Cs2HgClBr3 [Immm] (+1% (100) biaxial strain) was studied in PET-OMAD-S (machine-learned potential), where its E_strain equals 0.767 meV atom⁻¹ and its avg. in-plane stress (+ = tension) equals 0.319 GPa. CoSi [Immm] was studied in WC, where its electronic density of states near the Fermi level (within about 0.2 eV) equals 0.563 states/eV per atom and its mean Fermi velocity ⟨v_F⟩ equals 2.879 10⁵ m/s. Mg2PbSiBi4 [I-4] was studied in HSE06 hybrid DFT, where its cell volume per atom equals 35.9 Å3/atom. BaCaLi2P2 [P-3m1] was studied in r2SCAN meta-GGA, where its formation energy from the elements equals -1.15 eV/atom. When CdZn3O4 (alloy, P63mc) is measured, the band gap is 2.46 eV (film, near-band-edge luminescence). Within DFT-LDA, CdZn3O4 [R3m] ((11-20)-plane biaxial strain: -2.4%, cell clamped out of plane) (remark: doubtful: the gap is so narrow that the bands may be crossed or inverted) is found to have a computed minimum vertical band gap of 0.129 eV. Na2YAgBr6 [R3] was studied in MACE-MPA-0 (machine-learned potential), where its G_Hill equals 3.26 GPa, its VRH Young's modulus equals 8.88 GPa, its second-order elastic constant C11 equals 20.35 GPa, its second-order elastic constant C12 equals 11.52 GPa, its second-order elastic constant C13 equals 5.10 GPa and its second-order elastic constant C33 equals 14.77 GPa. PdNb2S4Se2 [C2/m] (-0.5% axial strain in the [010] direction) was studied in r²SCAN+D3(BJ), where its cell volume per atom equals 20.1 Å3/atom. In4BSb5 [Imm2] was studied in DFT-LDA, where its computed band gap equals 0.00 eV. Within HSE06 hybrid DFT, In3GaO6 [R3] is found to have a computed minimum vertical band gap of 3.103 eV. RbGaH4 [F-43m] (+1% (111) biaxial strain) was studied in DFT (PBEsol), where its lowest zone-centre optic mode frequency (negative when imaginary) equals 77.24 1/cm, its relative permittivity ε_r (electronic contribution, averaged over directions) equals 2.802, its isotropically averaged refractive index n(λ → ∞) equals 1.674 and its birefringence (n_e − n_o) equals 0.002. Within PBEsol on HSE06 bands with spin–orbit coupling, ScY2AlN4 [R-3m] is found to have a one-third of the trace of the electron mobility tensor at room temperature of 518.9 cm² V⁻¹ s⁻¹, an in-plane (basal) electron mobility at room temperature of 531.2 cm² V⁻¹ s⁻¹, an electron mobility parallel to c at room temperature of 494.3 cm² V⁻¹ s⁻¹, a directionally averaged hole mobility at room temperature of 286.2 cm² V⁻¹ s⁻¹, a hole mobility in the ab plane at room temperature of 207.0 cm² V⁻¹ s⁻¹ and a hole mobility parallel to c at room temperature of 444.5 cm² V⁻¹ s⁻¹. MgWSe4 [P2/c] was studied in PET-OMat-S (machine-learned potential), where its G_Hill equals 11.02 GPa, its VRH Young's modulus equals 30.76 GPa, its VRH Poisson's ratio equals 0.396, its polycrystalline P-wave velocity equals 3.268 km/s, its transverse elastic wave velocity in the polycrystal equals 1.355 km/s and its elastic-constant Debye temperature T_D equals 157.9 K. MnCuSe2 [P-4m2] was studied in SCAN+rVV10, where its electronic density of states near the Fermi level (within about 0.2 eV) equals 0.387 states/eV per atom, its mean Fermi velocity ⟨v_F⟩ equals 4.035 10⁵ m/s, its spin polarisation in the vicinity of the Fermi level equals 100 % and its largest local magnetic moment (spin contribution) equals 3.983 Bohr magnetons. SnZrPb2O7 [C2] was studied in DFT-LDA (remark: doubtful: it includes the strain energy of another functional's geometry), where its formation energy from the elements equals -1.85 eV/atom. When SnO2 (tetragonal, P42/mnm) is measured, the formation enthalpy is -580.7 kJ/mol (298 K). Within HSE06 hybrid DFT, SnO2 [Pnma] is found to have a formation energy from the elements of -1.50 eV/atom. Within r2SCAN meta-GGA, TiTaRe2Mo4 [R-3m] is found to have a formation energy from the elements of -0.20 eV/atom. Within DFT (PBEsol), Y2Ga2AlN5 [R-3m] is found to have an elastic-constant Debye temperature T_D of 573.2 K. KRhTeSe [R3m] was studied in PET-OMat-S (machine-learned potential), where its cell volume per atom equals 26.2 Å3/atom. Zr2AlC [R3m] was studied in r2SCAN meta-GGA, where its formation energy from the elements equals -0.75 eV/atom. Within DFT (PBEsol), NbSi5Mo2Ru4 [I4/mmm] is found to have a cell volume per atom of 13.3 Å3/atom. Within HSE06 hybrid DFT, LaZn2Al2 [I4/mmm] is found to have a lowest zone-centre optic mode frequency (negative when imaginary) of 82.80 1/cm. Zr3MnO [Pm-3m] was studied in HSE06 hybrid DFT, where its cell volume per atom equals 17.6 Å3/atom. Within PET-MAD-S 1.6 (machine-learned potential), AuAgIn3Sn [Pmm2] (at 1.5 GPa) is found to have a cell volume per atom of 23.7 Å3/atom. MgHg2Zn3S6 [P3m1] (at 0.5 GPa) was studied in GW (G0W0@HSE06), where its computed band gap equals 2.18 eV. Within HSE06 hybrid DFT, Ta3Fe3Ni3AlGa2 [Imm2] is found to have a computed band gap of 0.00 eV. In3AlPAs3 [R3m] was studied in HSE06 hybrid DFT, where its computed band gap equals 1.05 eV. Within DFT (PBEsol), MgAgAuGeS4 [I-4] is found to have a reciprocal of the direction-averaged inverse hole effective mass of 0.426 m_0 and a maximum phonon frequency at Γ (simulation cell) of 361.0 1/cm. When unstrained YPb2 (Cmcm) is measured, the volume is 27.77 Å³/atom (diffraction). Within DFT (PBEsol), YPb2 [Cmcm] (-0.75% (100) biaxial strain) is found to have a cell volume per atom of 27.3 Å3/atom. SrCuIn2Ge [I4mm] was studied in PET-MAD-S 1.6 (machine-learned potential), where its lowest zone-centre optic mode frequency (negative when imaginary) equals 82.60 1/cm. Within r2SCAN meta-GGA, SrPdAuSi2 [I-4m2] (+2.4% uniaxial strain along [110], other dimensions held) (remark: without LO-TO splitting) is found to have a highest optical phonon frequency at Γ of 323 1/cm. In4PSb3 [Amm2] was studied in r2SCAN meta-GGA, where its lowest zone-centre optic mode frequency (negative when imaginary) equals 32.09 1/cm, its orientation-averaged phonon thermal conductivity at room temperature equals 10.04 W/mK and its average κ_L at room temperature (isotopically pure) equals 10.08 W/mK. Ge5SSe2Te2 [R3m] was studied in DFT (PBEsol), where its density equals 5.937 g/cm³ and its a-axis lattice constant equals 4.006 Å.